First-principles data

crystal & symmetry & case & method & remark & result & experimental value \\
\hline
GaAlAs2 & P3m1 & +1.5% biaxial strain in the (0001) plane & HSE06 hybrid DFT & - & calculated Eg (direct) 1.385 eV & - \\
AgGaGeSe4 & I-4, tetragonal & +2.4% axial strain in the [100] direction & HSE06 hybrid DFT & - & calculated Eg 2.12 eV & unstrained Ag0.5Ga0.5Ge0.5Se2 (alloy, I-42d): band gap = 1.86 eV \\
Cu2POF5 & Imm2 & - & r2SCAN meta-GGA & doubtful: it relaxed to a cell whose proportions differ from the given one's by over 8% & calculated Eg (direct) 1.504 eV & - \\
ScCd3AlO6 & R3m, rhombohedral & using the ScZn3AlO6 cell parameters & DD-r2SCANH & - & calculated Eg (direct) 3.410 eV & - \\
In3Ga2AsSb4 & R3m, rhombohedral & under uniaxial strain of -2.25% in the [0001] direction, other dimensions fixed & DFT (PBEsol) & - & strain-induced change in total energy 4.584 meV per atom; uniaxial stress (tension positive) -2.138 GPa & - \\
LaNi2Si & R-3m, rhombohedral & - & r2SCAN meta-GGA & - & room-temperature resistivity 16.1 micro-ohm cm & - \\
HfZr4 & Immm, orthorhombic & (010) in-plane biaxial strain of +2% & r2SCAN meta-GGA & - & density of states N(E) averaged over approximately EF ± 0.2 eV 0.835 states/eV per atom; strain-induced change in total energy 11.38 meV per atom; average in-plane stress (tensile positive) 3.833 GPa & - \\
InAlB2N4 & Pmm2, orthorhombic & - & GW (G₀W₀@r2SCAN) & - & calculated Eg 3.58 eV & - \\